First-principles data

- carbon in R-3m, -1% strain applied along the [0001] axis: r2SCAN+rVV10 lattice constant a 2.455 Å, lattice constant c 20.29 Å, density 2.260 g/cm³, mean distance to the nearest neighbour 1.417 Å, shortest distance from C to its first shell of neighbours 1.417 Å, longest distance from C to its first shell of neighbours 1.417 Å; vs experiment: unstrained C (phase not stated): density = 3.52 g/cm³ (single crystal, 298 K, listed as crystal)
- Cu$_6$Sn in R-3m, +0.75% equibiaxial strain in (10-10): DFT-r2SCAN lattice constant a 4.137 Å, lattice constant c 18.32 Å, density 9.099 g/cm³, mean distance to the nearest neighbour 2.465 Å, shortest distance from Sn to its first shell of neighbours 2.614 Å, longest distance from Sn to its first shell of neighbours 2.641 Å
- Al$_5$Sb$_3$Se$_3$ in Pmm2, +0.8% strain applied along the [010] axis: DFT-HSE06 lattice constant a 4.160 Å, lattice constant b 12.55 Å, lattice constant c 6.013 Å, density 3.898 g/cm³, mean distance to the nearest neighbour 2.472 Å, shortest distance from Se to its first shell of neighbours 2.323 Å
- Ni$_3$Cd in I4/mmm, nonmagnetic calculation: DFT-PBEsol lattice constant a 3.669 Å, lattice constant c 14.68 Å, density 9.696 g/cm³, mean distance to the nearest neighbour 2.590 Å
- Fe$_3$Co$_3$Pt$_2$ in Fmmm, -2.25% equibiaxial strain in (010): DFT-PBEsol lattice constant a 7.090 Å, lattice constant b 7.484 Å, lattice constant c 7.127 Å, density 12.90 g/cm³, mean distance to the nearest neighbour 2.513 Å, shortest distance from Fe to its first shell of neighbours 2.513 Å
- ScOI in C2/m: r2SCAN+D3(BJ) lattice constant a 19.36 Å, lattice constant b 3.851 Å, lattice constant c 7.192 Å, density 4.662 g/cm³, mean distance to the nearest neighbour 2.404 Å, β of the conventional cell 93.52 °; vs experiment: a = 19.333, b = 3.861, c = 7.224 Å (on the paper's own axes)
- MnFe$_3$PtNi in Pmm2, at a pressure of 2.5 GPa: DFT-PBEsol (remark: doubtful) lattice constant a 2.550 Å, lattice constant b 3.571 Å, lattice constant c 7.594 Å, density 11.44 g/cm³, mean distance to the nearest neighbour 2.439 Å
- ZrS2I2 in P-1, +0.5% biaxial strain in the (001) plane: HSE06+D3 lattice constant a 7.206 Å, lattice constant b 7.222 Å, lattice constant c 8.030 Å, density 4.248 g/cm³, mean distance to the nearest neighbour 2.512 Å, shortest distance from Zr to its first shell of neighbours 2.579 Å
- MnCo2InN in P4/mmm, -0.8% uniaxial strain along [001]: DFT-PBEsol lattice constant a 3.840 Å, lattice constant c 3.770 Å, density 9.010 g/cm³, mean distance to the nearest neighbour 2.060 Å, shortest distance from N to its first shell of neighbours 1.885 Å, longest distance from N to its first shell of neighbours 1.920 Å
- C$_8$H$_{18}$N$_2$S$_4$ in C2/m: HSE06+D3 lattice constant a 14.42 Å, lattice constant b 7.380 Å, lattice constant c 6.690 Å, density 1.267 g/cm³, mean distance to the nearest neighbour 1.183 Å, β of the conventional cell 95.38 °
- RhNi$_4$Al$_5$ in P3m1, at a pressure of 2 GPa: DFT-r2SCAN lattice constant a 2.730 Å, lattice constant c 19.72 Å, density 6.168 g/cm³, mean distance to the nearest neighbour 2.424 Å, mean distance from the Rh site to its 12 nearest neighbours 2.644 Å
- NbVO$_5$ in Cc: DFT-r2SCAN lattice constant a 12.36 Å, lattice constant b 4.780 Å, lattice constant c 5.502 Å, density 4.728 g/cm³, mean distance to the nearest neighbour 1.775 Å, β of the conventional cell 104.6 °
- aluminum niobate in P2$_1$2$_1$2, +0.5% equibiaxial strain in (100): DFT-PBEsol lattice constant a 4.468 Å, lattice constant b 4.961 Å, lattice constant c 5.515 Å, density 4.995 g/cm³, mean distance to the nearest neighbour 1.920 Å, shortest distance from Al to its first shell of neighbours 1.877 Å
- RuIrNi$_3$Al$_5$ in P4mm, +3% equibiaxial strain in (001): DFT-r2SCAN lattice constant a 3.030 Å, lattice constant c 13.92 Å, density 7.851 g/cm³, mean distance to the nearest neighbour 2.533 Å, shortest distance from Ni to its first shell of neighbours 2.503 Å, longest distance from Ni to its first shell of neighbours 3.030 Å
- MgGa$_2$SnO$_6$ in P-3m1: HSE06+D3 lattice constant a 3.129 Å, lattice constant c 13.88 Å, density 5.340 g/cm³, mean distance to the nearest neighbour 1.920 Å
- triiron silicide in Fm-3m, -1.5% strain applied along the [111] axis: DFT-PBEsol lattice constant a 5.513 Å, density 7.758 g/cm³, mean distance to the nearest neighbour 2.357 Å, shortest distance from Si to its first shell of neighbours 2.355 Å, longest distance from Si to its first shell of neighbours 2.398 Å, mean transverse strain 0.314 %; vs experiment: unstrained Fe3Si (Fm-3m): density = 7.191 g/cm³ (single crystal, 293 K); unstrained Fe3Si (gupeiite, Fm-3m): a = 5.67 Å
- C6Br6 in P21/c: HSE06+D3 lattice constant a 8.630 Å, lattice constant b 4.162 Å, lattice constant c 17.30 Å, density 3.300 g/cm³, mean distance to the nearest neighbour 1.634 Å, β of the conventional cell 116.8 °
- RuIrO$_4$ in Pmn2$_1$: DFT-r2SCAN lattice constant a 3.147 Å, lattice constant b 8.994 Å, lattice constant c 4.493 Å, density 9.330 g/cm³, mean distance to the nearest neighbour 1.947 Å, shortest distance from O to its first shell of neighbours 1.924 Å
- MoSn2S2Se4 in P3m1, at 1.5 GPa: r2SCAN+rVV10 lattice constant a 3.618 Å, lattice constant c 17.73 Å, density 5.891 g/cm³, mean distance to the nearest neighbour 2.590 Å, shortest distance from Sn to its first shell of neighbours 2.562 Å, longest distance from Sn to its first shell of neighbours 2.653 Å
- chalcopyrite cadmium germanium phosphide: DFT-HSE06 lattice constant a 5.762 Å, lattice constant c 10.84 Å, density 4.561 g/cm³, mean distance to the nearest neighbour 2.393 Å, shortest distance from Cd to its first shell of neighbours 2.569 Å, longest distance from Cd to its first shell of neighbours 2.569 Å; vs experiment: a = 5.741, c = 10.775 Å, density = 4.48 g/cm³ (chalcopyrite)
- PtNi$_7$ in P-6m2: DFT-PBEsol lattice constant a 5.003 Å, lattice constant c 4.095 Å, density 11.33 g/cm³, mean distance to the nearest neighbour 2.475 Å
- CdHfF$_6$ in P4/mmm, -1.5% equibiaxial strain in (001): DFT-r2SCAN lattice constant a 4.127 Å, lattice constant c 8.916 Å, density 4.428 g/cm³, mean distance to the nearest neighbour 2.004 Å, shortest distance from F to its first shell of neighbours 1.906 Å, longest distance from F to its first shell of neighbours 2.063 Å
- Co$_2$Al$_3$ in I4/mmm, at a pressure of 4.5 GPa: DFT-PBEsol lattice constant a 2.908 Å, lattice constant c 13.94 Å, density 5.602 g/cm³, mean distance to the nearest neighbour 2.415 Å, shortest distance from Al to its first shell of neighbours 2.395 Å, change in volume -2.647 %
- Ni$_2$Ag$_2$Cu$_3$Al$_3$ in Cm, at a pressure of 12 GPa: DFT-r2SCAN lattice constant a 12.20 Å, lattice constant b 3.807 Å, lattice constant c 5.906 Å, density 7.849 g/cm³, mean distance to the nearest neighbour 2.373 Å, shortest distance from Cu to its first shell of neighbours 2.281 Å
- Ti$_4$NiAg in P4/mmm, +2% equibiaxial strain in (110): DFT-r2SCAN lattice constant a 2.966 Å, lattice constant c 10.95 Å, density 6.178 g/cm³, mean distance to the nearest neighbour 2.695 Å, shortest distance from Ti to its first shell of neighbours 2.576 Å, longest distance from Ti to its first shell of neighbours 3.115 Å
- Ca$_2$PdAu$_3$In$_2$ in P3m1, +2% equibiaxial strain in (0001): DFT-r2SCAN lattice constant a 4.787 Å, lattice constant c 8.985 Å, density 9.380 g/cm³, mean distance to the nearest neighbour 2.893 Å, shortest distance from Pd to its first shell of neighbours 2.818 Å, longest distance from Pd to its first shell of neighbours 3.177 Å
- Pd7Al3 in C2/m, -0.8% biaxial strain in the (010) plane: DFT-r2SCAN lattice constant a 13.49 Å, lattice constant b 4.092 Å, lattice constant c 5.371 Å, density 9.571 g/cm³, mean distance to the nearest neighbour 2.533 Å, shortest distance from Al to its first shell of neighbours 2.518 Å
- Ba$_2$TlNbO$_6$ in R-3: DFT-PBEsol lattice constant a 5.948 Å, lattice constant c 14.42 Å, density 7.531 g/cm³, mean distance to the nearest neighbour 2.155 Å
- MoFe$_2$B$_4$ in Immm, +1% equibiaxial strain in (001): DFT-r2SCAN lattice constant a 3.033 Å, lattice constant b 3.074 Å, lattice constant c 12.61 Å, density 7.086 g/cm³, mean distance to the nearest neighbour 1.955 Å, shortest distance from Mo to its first shell of neighbours 2.345 Å; vs experiment: MoFe2B4 (Immm): a = 2.987, b = 3.097, c = 12.75 Å (single crystal, 293 K, single-crystal X-ray diffraction, on the paper's own axes)
- Au$_2$InBi$_2$ in P6$_3$/mmc, at a pressure of 6 GPa: DFT-r2SCAN lattice constant a 4.632 Å, lattice constant c 13.22 Å, density 12.52 g/cm³, mean distance to the nearest neighbour 2.808 Å, shortest distance from In to its first shell of neighbours 2.994 Å, longest distance from In to its first shell of neighbours 2.994 Å
- Hg5S3Se2 in Cm: DFT-r2SCAN lattice constant a 14.17 Å, lattice constant b 4.271 Å, lattice constant c 10.46 Å, density 7.585 g/cm³, mean distance to the nearest neighbour 2.587 Å, β of the conventional cell 119.6 °
- Cu$_7$Sn$_3$ in C2/m, +1.5% strain applied along the [001] axis: DFT-r2SCAN lattice constant a 14.19 Å, lattice constant b 3.887 Å, lattice constant c 5.527 Å, density 8.947 g/cm³, mean distance to the nearest neighbour 2.656 Å, shortest distance from Sn to its first shell of neighbours 2.654 Å